ikunolite (Bi4S3); rev-vdW-DF2; volume: 28.3 Å³ per atom [observed: volume = 27.83 Å³/atom (diffraction)]
tetragonal Nb2Se in P4/nmm, #129, biaxially strained by +2% in the (001) plane; HSE06+D3(BJ); density of states within about 0.2 eV of the Fermi level: 0.408 states/eV per atom; energy relative to the unstrained cell: 16.63 meV/atom; mean in-plane stress, positive in tension: 7.796 GPa
hexagonal GaCoU in P-62m, #189, +2.4% (0001) biaxial strain, out-of-plane dimension fixed; TM; density of states within about 0.2 eV of the Fermi level: 1.049 states/eV per atom; spin polarisation near the Fermi level: 28.75 %; largest spin moment on one atom: 1.672 μB
monoclinic AuNaTe2 in C2/m, #12, +2% (001) biaxial strain, out-of-plane dimension fixed; r2SCAN+rVV10; calculated band gap: 0.00 eV
tetragonal CdNaAsO4 in I-4, #82, in the NaZnAsO4 lattice; DFT-PBEsol; hole mass (harmonic mean over directions): 2.335 m_e; elastic constant C11: 58.84 GPa; elastic constant C12: 47.05 GPa; elastic constant C13: 36.60 GPa; elastic constant C33: 18.84 GPa
orthorhombic InCr5V6 in Immm, #71; DFT-PBEsol (remark: doubtful: the average over energy may be far from the value at the Fermi level itself, and can even change the other way); density of states within about 0.4 eV of the Fermi level: 0.902 states/eV per atom
tetragonal SnZnMn6N2 in P4/mmm, #123, uniaxial strain ε = +2% along [100]; DFT-r2SCAN; volume: 13.2 Å³ per atom
monoclinic S in P21/c, #14, biaxially strained by -1% in the (010) plane; revM06; calculated smallest direct gap: 5.054 eV